Calculated properties

r2SCAN meta-GGA gives a sheet of AlS (on the lattice of GaS) a mean NN distance of 2.318 Å, a vertical distance between the top and bottom atoms of 4.645 Å and an average Al-site bond length (4 nearest neighbors) of 2.384 Å. DFT (PBEsol) predicts that ZrSi4C5 in P3m1 has a m$_{h}$* (harmonic average over directions) of 0.433 m₀. DFT (PBEsol) gives cotunnite-type SrH$_{2}$ an isotropic shear modulus μ (Hill approximation) of 26.05 GPa, a Hill-averaged Young's modulus of 64.44 GPa, a Hill-averaged Poisson ratio of 0.237, a polycrystalline P-wave velocity of 4.666 km s⁻¹ and a v$_{t}$ (polycrystal) of 2.739 km s⁻¹. rev-vdW-DF2 predicts that Pb2SSe in Amm2 has a conduction-band effective mass of 0.15 m₀. DFT (PBEsol) predicts that In$_{2}$AlAs$_{3}$ in I-4m2 has a density ρ of 5.063 g cm⁻³, a mean NN distance of 2.553 Å, an a-axis lattice constant of 4.207 Å, a cell parameter along the c axis of 17.84 Å and an average As-site bond length (4 nearest neighbors) of 2.578 Å. DFT (PBE) gives Tl$_{2}$LiInCl$_{6}$ in P-3m1 an average volume per atom of 28.5 Å^3/atom. HSE06@PBE predicts that Cs$_{4}$BiNbBr$_{12}$ in R-3m (with the lattice vectors of Cs$_{4}$BiNbI$_{12}$) has a calculated bandgap energy of 2.05 eV. PET-OMat-S (machine-learned potential) gives Ti2TaWAl8 in Imm2 an average volume per atom of 15.8 Å^3/atom. DFT (PBEsol) predicts that TaPbSe$_{2}$ in P-6m2 (-3% [11-20] uniaxial strain) has an avg. transverse strain ε$_{T}$ of 0.630 %. HSE06 hybrid DFT gives Al1 Cr2 Nb1 Se6 in R3 (under biaxial strain of +1.5% in the (0001) plane, other dimensions fixed) a calculated bandgap energy of 0.00 eV. DFT (PBEsol) gives CdMnSe$_{2}$ in Pm (+3% biaxial strain parallel to (100)) (remark: doubtful) a m$_{h}$* (harmonic average over directions) of 0.355 m₀. RPBE gives TiTa$_{2}$NbC$_{4}$ in P2/m (remark: doubtful: it includes the strain energy of another functional's geometry) a formation enthalpy of -0.73 eV/atom. DFT (PBE) predicts that W$_{2}$SO$_{9}$ in P4/mmm has a formation enthalpy of -1.31 eV/atom. DFT (PBE) gives Ti$_{5}$CN$_{4}$ in R-3m a formation enthalpy of -1.58 eV/atom. DFT (PBEsol) predicts that HfGeSi$_{2}$O$_{8}$ in P2 has an average volume per atom of 10.3 Å^3/atom. SevenNet-l3i5 (machine-learned potential) gives LaLuGa$_{2}$O$_{6}$ in I-42m (remark: without LO-TO splitting) a highest phonon wavenumber at q = 0 (without LO–TO splitting) of 704 1/cm. PBE+D3(BJ) gives CuSbSe$_{2}$ in Immm a density ρ of 5.316 g cm⁻³, a mean NN distance of 2.398 Å, an a-axis lattice constant of 3.748 Å, a unit cell dimension b of 7.369 Å, a cell parameter along the c axis of 15.53 Å and a shortest Cu–X distance (X any atom) of 2.258 Å. Tersoff (force field) gives GeSi$_{13}$ in R3m (-2% [1-100] uniaxial strain) an average volume per atom of 20.0 Å^3/atom. SevenNet-l3i5 (machine-learned potential) predicts that ordered InP$_{0.5}$As$_{0.25}$Sb$_{0.25}$ in Pmm2 has a B$_{0}$ of 47 GPa. DFT-LDA gives Cs2FeGaS4 in C2 (-1.5% biaxial strain in the (001) plane) a calculated bandgap energy of 0.40 eV. DFT (PBEsol) gives BaSrCrO$_{3}$ in Imm2 (remark: not the ground state) a density ρ of 5.699 g cm⁻³, a mean NN distance of 2.173 Å, an a-axis lattice constant of 3.781 Å, a unit cell dimension b of 3.841 Å, a cell parameter along the c axis of 13.04 Å and an average Cr-site bond length (4 nearest neighbors) of 1.950 Å. DFT-LDA gives SnGeTe2 in Imma a formation enthalpy of -0.17 eV/atom. MS2 predicts that LuAgPF in R3m has a conduction-band effective mass of 1.09 m₀. SevenNet-l3i5 (machine-learned potential) gives LaY$_{5}$Ta$_{2}$O$_{14}$ in C2/m a formation enthalpy of -3.39 eV/atom. r²SCAN+rVV10 gives HfReS$_{2}$Se$_{2}$ in P3m1 a density of states at the Fermi level of 0.556 states/eV per atom. EAM (force field) gives AgAl in P-6m2 (+0.8% biaxial strain parallel to (0001)) (remark: doubtful: it relaxed to a cell whose proportions differ from the given one's by over 8%; without LO-TO splitting) a highest phonon wavenumber at q = 0 (without LO–TO splitting) of 245 1/cm. DFT (PBE) gives LuAuGe in P6$_{3}$mc (-1% [0001] uniaxial strain) an energy relative to the unstrained structure of 0.768 meV/atom and a uniaxial stress σ (positive in tension) of -1.140 GPa. MEAM (force field) gives NiMn in R-3m (+1.5% biaxial strain in the (0001) plane) an energy relative to the unstrained structure of 4.536 meV/atom and an average in-plane normal stress (+ tensile, − compressive) of 3.988 GPa. DFT (PBEsol) predicts that TaW$_{3}$CN$_{3}$ in P3m1 has a density of states N(E) averaged over approximately E$_{F}$ ± 0.2 eV of 0.378 states/eV per atom. SevenNet-l3i5 (machine-learned potential) predicts that Ti$_{2}$PtNiSi$_{2}$ in Pmn2$_{1}$ (+0.75% biaxial strain parallel to (010)) has an energy relative to the unstrained structure of 1.215 meV/atom and an average in-plane normal stress (+ tensile, − compressive) of 1.823 GPa. AM05 predicts that La$_{6}$ZnInC$_{2}$ in P4/mmm has a density of states N(E) averaged over approximately E$_{F}$ ± 0.2 eV of 1.007 states/eV per atom. PBE+D3(BJ) gives MgTiO$_{3}$ in P4mm an average volume per atom of 12.5 Å^3/atom. In the lab, MgTiO3 (R-3) shows a volume of 10.26 Å³/atom (diffraction).